{"formula": "GaS", "sg": "R-3m, no. 166", "xc": "LDA (VWN)", "theoretical widest band gap in the vicinity of the Fermi level [eV]": 1.358, "theoretical E_gap (HOMO-LUMO) [eV]": 1.358, "experiment": "GaS (3-layer polytype, R-3m): band gap 2.55 eV (film, room-temperature photoluminescence)"}
{"formula": "NaLa₂RuO₆", "sg": "P2₁/c, no. 14", "case": "Ba at the La position (Ba_La), on 1 of 8 sublattice sites", "xc": "HISS", "remark": "not the ground state; doubtful: the cells may be in different spin or electronic states, so their differences needn't come from the stated change", "theoretical widest band gap in the vicinity of the Fermi level [eV]": 1.207, "theoretical E_gap (HOMO-LUMO) [eV]": 1.002}
{"formula": "Zr₃TiO₈", "sg": "P-43m, no. 215", "case": "N at the O position (N_O) (4-fold site), N doping level: 12.5%", "xc": "HSE06", "theoretical widest band gap in the vicinity of the Fermi level [eV]": 3.348, "theoretical E_gap (HOMO-LUMO) [eV]": 0.000, "total spin magnetic moment of the cell [μB]": 1, "maximum site-projected spin moment [μB]": 0.495}
{"formula": "RbTlBr₃", "sg": "R-3, no. 148", "xc": "r²SCAN", "theoretical widest band gap in the vicinity of the Fermi level [eV]": 1.937, "theoretical E_gap (HOMO-LUMO) [eV]": 1.146}